monoclinic C₄H₈CrO₅ in C2/c | DFT-HSE06 | calculated band gap: 4.24 eV
monoclinic potassium tin fluoride K₃SnF₉ in C2/c | DFT-r2SCAN | calculated band gap: 3.09 eV
monoclinic cesium indium sulfide Cs₃InS₃ in C2/m | DFT-HSE06 | calculated band gap: 3.49 eV
monoclinic cesium silver plutonium selenide Cs₂Ag₂PuSe₄ in C2/m | r2SCAN+rVV10 | calculated band gap: 0.29 eV
monoclinic C₂H₆Zn in P2₁/c | DFT-HSE06 | calculated band gap: 5.46 eV
Ni2In-type CaF2 in P63/mmc | DFT-HSE06 | calculated band gap: 8.32 eV [measured: CaF2 (Fm-3m): band gap = 12.0 eV]
trigonal PuCoSbH in P3m1 | DFT-r2SCAN | calculated band gap: 0.15 eV
Fe2Pt5Ge in Pbam | DFT-r2SCAN | calculated band gap: 0.00 eV
tetragonal AgCuAsS₄ in I-4 | DFT-HSE06 | calculated band gap: 0.50 eV
orthorhombic Ag₂Te₂Se₅ in Ima2 | r2SCAN+rVV10 | calculated band gap: 0.24 eV
monoclinic barium aluminum titanium oxide BaAl₂TiO₆ in C2/c | DFT-HSE06 | calculated band gap: 5.83 eV
monoclinic calcium zinc molybdenum oxide Ca₂ZnMoO₆ in P2₁/c | DFT-r2SCAN | calculated band gap: 2.65 eV
tetragonal Ba₂InO₃I in P4/nmm | DFT-HSE06 | calculated band gap: 2.97 eV
Co2SbAs in Pmmn | DFT-HSE06 | calculated band gap: 0.00 eV
tetragonal intermetallic Hf₃Ru₂Pt in P4/mmm | DFT-r2SCAN | calculated band gap: 0.00 eV
Fe3Nb(PO4)6 in R3 | DFT-HSE06 | calculated band gap: 0.00 eV
Cs2KAt3 in P-3m1 | DFT-HSE06 | calculated band gap: 4.02 eV
cubic intermetallic SrCaInGa in F-43m | DFT-r2SCAN | calculated band gap: 0.00 eV
orthorhombic manganese disulfide in Pmn2₁ | r2SCAN+rVV10 | calculated band gap: 0.54 eV [measured: MnS2 (Pa-3): band gap = 2.0 eV (approximate value quoted from Zhou et al.)]
orthorhombic sodium gold thorium telluride NaAuThTe₃ in Cmcm | DFT-HSE06 | calculated band gap: 1.35 eV
monoclinic thallium protactinium chloride TlPaCl₅ in C2/c | DFT-HSE06 | calculated band gap: 3.27 eV
monoclinic intermetallic Hf₂CoCu in P2₁/m | DFT-r2SCAN | calculated band gap: 0.00 eV
monoclinic europium plutonium molybdenum oxide Eu₂PuMoO₆ in C2/m | DFT-HSE06 | calculated band gap: 0.09 eV
monoclinic La₆Sb₅As in C2/m | DFT-HSE06 | calculated band gap: 0.00 eV
HfZrFeRh in F-43m | DFT-r2SCAN | calculated band gap: 0.00 eV
tetragonal potassium nickel oxide K₄NiO₄ in P4₂/nmc | DFT-HSE06 | calculated band gap: 1.91 eV
Ba4AgSbI2 in P2/m | DFT-HSE06 | calculated band gap: 0.00 eV
monoclinic CrPSe₄ in C2/m | DFT-HSE06 | calculated band gap: 1.27 eV
rhombohedral chromium germanium telluride in R-3 | DFT-HSE06 | calculated band gap: 0.83 eV [measured: band gap = 0.6 eV (indirect, approximate)]
cubic protactinium fluoride Pa₂F₉ in I-43m | DFT-r2SCAN | calculated band gap: 0.00 eV
monoclinic manganese hafnium sulfide MnHf₂S₄ in C2/m | DFT-HSE06 | calculated band gap: 0.00 eV
Sr2ZnAs in Amm2 | r2SCAN+rVV10 | calculated band gap: 0.00 eV